DFT results

- HfRh3 (Pm-3m): LAK average volume per atom 15.7 Å3/atom; vs experimental value: volume 14.96 Å³/atom (diffraction)
- rhombohedral MgZnO2 (R3m, #160), at 2 GPa: GGA-PBEsol (remark: without LO-TO splitting) highest optical phonon frequency at Γ 553 cm⁻¹
- hexagonal TaNbP2 (P-6m2, #187): GGA-PBEsol average volume per atom 15.6 Å3/atom
- orthorhombic Nb2MoSi6 (C222, #21), -0.75% biaxial strain in the (001) plane: GGA-PBEsol average DOS within approximately ±0.2 eV of the Fermi level 0.356 states/eV per atom, energy difference ΔE with respect to the unstrained lattice 2.257 meV atom⁻¹, half-trace of the in-plane stress tensor (compression negative) -3.171 GPa
- zinc-blende SiGe: rSCAN average volume per atom 21.4 Å3/atom
- cubic perovskite CsCaF3 (Pm-3m): r²SCAN calculated smallest direct gap 8.092 eV
- ScYAl2O6 (R3): MACE-MPA-0 (machine-learned potential) E_form -3.34 eV/atom
- scheelite-type AgTcO4 (I41/a, #88): r²SCAN conduction-band effective mass 1.16 m0
- SrAlSiH (P3m1), on the lattice of SrAlGeH: r²SCAN calculated smallest direct gap 1.460 eV
- Ru3RhN (Pm-3m): LDA isotropic aggregate VP 6.959 km s⁻¹, polycrystalline shear wave velocity 3.786 km s⁻¹, Debye temperature from elastic constants 547.7 K
- monoclinic SbP4TaO10 (Pc, #7), -1% biaxial strain in the (010) plane: MACE-MPA-0 (machine-learned potential) average volume per atom 15.1 Å3/atom
- tetragonal PbSn4Se5 (I4/mmm, #139): PW91 (remark: doubtful: it includes the strain energy of another functional's geometry) E_form -0.46 eV/atom
- orthorhombic NiCdO4 (Amm2, #38), at 15 GPa: vdW-DF-C09 average volume per atom 9.6 Å3/atom
- WRh3 (P63/mmc): GGA-PBEsol E_form -0.30 eV/atom
- tetragonal YSc2InN4 (I-4m2, #119): GGA-PBEsol E_form -1.42 eV/atom
- orthorhombic SrFePt (Imma, #74), -2.4% uniaxial strain along [100]: GGA-PBEsol average DOS within approximately ±0.2 eV of the Fermi level 0.733 states/eV per atom, spin polarization P close to the Fermi level -44.04 %, maximum local spin moment 2.605 μ_B, energy difference ΔE with respect to the unstrained lattice 3.558 meV atom⁻¹, uniaxial stress (+ tensile, − compressive) -2.742 GPa
- Ga2Se2Te, atomically thin sheet: rSCAN E_vac − EF 5.43 eV
- Ba2ZrTiO6 (Pmm2), +0.5% biaxial strain in the (010) plane: GGA-PBE conduction-band effective mass 0.76 m0
- orthorhombic TiTaN2O (Fmmm, #69): optB88-vdW magnetic moment 0.20 μB per atom
- monoclinic PtWSe4 (P2/m, #10): LDA E_form -0.15 eV/atom
- ThO2 (Fm-3m), +5.4% shear strain between [001] and [110]: r²SCAN energy difference ΔE with respect to the unstrained lattice 10.12 meV atom⁻¹, shear stress 4.092 GPa
- RbN3 (P4/mmm): GGA-PBEsol C13 11.26 GPa, C33 70.80 GPa, C44 1.29 GPa, VRH Poisson's ratio 0.366
- monoclinic WMoS2Te2 (Cm, #8), +1.5% biaxial strain in the (100) plane: r2SCAN+D3(BJ) length of lattice vector a 13.86 Å, b 3.411 Å, c lattice constant 5.863 Å, ρ 7.328 g/cm3, nearest-neighbor distance averaged over all atoms 2.509 Å, shortest bond length from W to its first coordination sphere 2.391 Å
- CdIn2Te4 (I-4), on the lattice of CdGa2Te4: rSCAN harmonic average of the effective mass of holes over crystal directions 0.182 m0